Computed values

CdInAlO4 (space group Imma, #74), (001) in-plane biaxial strain of +4.5%, no out-of-plane cell relaxation
functional: HSE06@PBE
computed smallest direct gap: 2.383 eV

SnPbSi2O8 (space group Pmmm, #47)
functional: LDA
computed smallest direct gap: 1.046 eV

GaAlO3 (space group R3c, #161), uniaxial [0001] strain of -3%
functional: HSE06@PBE
computed smallest direct gap: 5.340 eV
experiment: GaAlO3 (alloy, R-3c): band gap = 6.45 eV (film, XPS energy-loss onset)

gamma-copper iodide (space group F-43m, #216)
functional: GW (G0W0@PBEsol)
computed smallest direct gap: 2.139 eV
experiment: band gap = 2.95 eV (sphalerite, 298 K, direct)

YbMg2Sb2 (space group P-3m1, #164), biaxially strained by -1.5% in the (0001) plane
functional: HSE06
remark: 4f levels left out
computed smallest direct gap: 2.379 eV

w-boron nitride (space group P63mc, #186)
functional: HSE06@PBE
computed smallest direct gap: 9.915 eV
experiment: BN (hexagonal (layered), P63/mmc): smallest direct gap = 6.42 eV (film, 300 K, photocurrent excitation spectroscopy)

YScInN3 (space group P3m1), -3% biaxial strain in the (0001) plane
functional: HSE06
computed smallest direct gap: 2.922 eV

galena (PbS) (space group Fm-3m)
functional: GW (G0W0@PBE)
computed smallest direct gap: 0.609 eV
experiment: smallest direct gap = 0.41 eV (rocksalt, 300 K)

gallium(II) sulfide, freestanding sheet, in-plane εxx = εyy = -1.2%
functional: HSE06@PBE
computed smallest direct gap: 3.572 eV

germanium difluoride (space group P212121, #19)
functional: rev-vdW-DF2
computed smallest direct gap: 4.397 eV

HfSnS4, freestanding sheet
functional: HSEsol
computed smallest direct gap: 1.900 eV

Ba2ZrS4 (space group I4/mmm, #139), biaxially strained by +1% in the (001) plane
functional: HSE06@PBE
computed smallest direct gap: 1.802 eV

ordered AlP0.75As0.25 (space group Amm2, #38), uniaxial [010] strain of +1.2%
functional: LDA
computed smallest direct gap: 1.272 eV

OsAl2 (space group I4/mmm), -1.6% biaxial strain in the (001) plane
functional: HSE06+D3(BJ)+SOC
computed smallest direct gap: 2.059 eV

Mg2HgSeTe2 (space group I-4m2, #119)
functional: HSE06
computed smallest direct gap: 1.596 eV

GeSi2O6 (space group C222)
functional: rev-vdW-DF2
computed smallest direct gap: 4.709 eV

Sr2ZrTiO6 (space group P4/mcc), +3% biaxial strain in the (001) plane, other dimensions held
functional: PBE
computed smallest direct gap: 2.463 eV

zirconium dioxide (space group P42/nmc, #137), biaxially strained by -0.75% in the (110) plane
functional: HSE06@PBE
computed smallest direct gap: 6.113 eV
experiment: ZrO2 (tetragonal, P42/nmc): smallest direct gap = 5.87 eV (film, nanostructure, 5 nm layers in Al2O3 nanolaminate, Al2O3 absorption subtracted, optical transmission and reflection)

potassium arsenide (space group Fm-3m, #225), biaxially strained by +2% in the (110) plane
functional: LDA
computed smallest direct gap: 0.680 eV

ordered Cd0.5Zn0.5O (space group P3m1, #156), biaxially strained by -1.5% in the (0001) plane
functional: HSE06
computed smallest direct gap: 1.429 eV

LuAP (space group R3c, #161)
functional: PBEsol
computed smallest direct gap: 5.079 eV

Ga2AlN3 (space group P3m1), -1.5% biaxial strain in the (0001) plane, other dimensions held
functional: HSE06@PBE
computed smallest direct gap: 3.857 eV
experiment: Ga2AlN3 (alloy, P63mc): band gap = 4.09 eV (film, photoluminescence peak)

Mg3ZnO4 (space group C2/m)
functional: HSEsol
computed smallest direct gap: 5.496 eV

SiGe3N4O2 (space group P1), -0.8% uniaxial strain along [010]
functional: PBE0@PBE
computed smallest direct gap: 5.399 eV

lutetium tantalate (space group Pc, #7)
functional: PBEsol
computed smallest direct gap: 3.560 eV

Sb2SSeTe (space group R3m)
functional: r2SCAN+D4
computed smallest direct gap: 0.854 eV

ordered Al1.5Ga0.5O3 (space group R3, #146)
functional: HSE06@PBE
computed smallest direct gap: 6.340 eV
experiment: Al1.5Ga0.5O3 (alloy, R-3c): band gap = 7.88 eV (film, XPS energy-loss onset)

Cd6S3Se2Te (space group P31m, #157), uniaxial [1-100] strain of +3%
functional: PBE0@PBE
computed smallest direct gap: 1.939 eV

Ga3P2As (space group P3m1)
functional: HSEsol
computed smallest direct gap: 2.087 eV

lithium hydroxide (space group P4/nmm, #129), [110] axis strained by -2.4%, remaining dimensions unchanged
functional: GW (G0W0@PBE)
computed smallest direct gap: 7.501 eV

SbBa3N (space group P63/mmc), on the lattice of LiBa3N
functional: HSE06
computed smallest direct gap: 1.157 eV

Mg2SSe (space group P4/mmm), +0.75% uniaxial strain along [110]
functional: GW (G0W0@PBE)
computed smallest direct gap: 3.543 eV